Simulation summary

At the r2SCAN meta-GGA level, the (010) facet of sodium carbodiimide (Na2CN2) (C2/m) (19.8 Å film) shows a theoretical E_g^dir of 3.577 eV.

According to r²SCAN+D3(BJ), a 2D form of mercury dibromide (HgBr2) (P-3m1) (1 layer) has a theoretical E_g^dir of 2.531 eV. As measured, bulk HgBr2 (Cmc21) has an optical gap of 3.6 eV (from a Tauc plot, at an unstated temperature, by diffuse reflectance).

According to HSE06+D3, Al2Te5 (C2/m) has a theoretical E_g^dir of 1.919 eV.

According to HSE12, a 2D form of CoI3 (C2/m) (2 layers) has a theoretical E_g^dir of 2.124 eV.

At the HSE06 hybrid DFT level, the (010) surface of AuTe2Cl (Cm) (8.0 Å film) shows a theoretical E_g^dir of 0.629 eV.

According to HSE06 hybrid DFT, a (11-20)-oriented MgCd4S5 surface (R3m) (8.2 Å film) has a theoretical E_g^dir of 2.918 eV.

According to HISS, the (100) surface of Mg2CdS2Se (Cmc21) (6.2 Å film) has a theoretical E_g^dir of 4.107 eV.

According to GW (G0W0 from PBEsol), SrLaAsS (R3m) has a theoretical E_g^dir of 1.454 eV.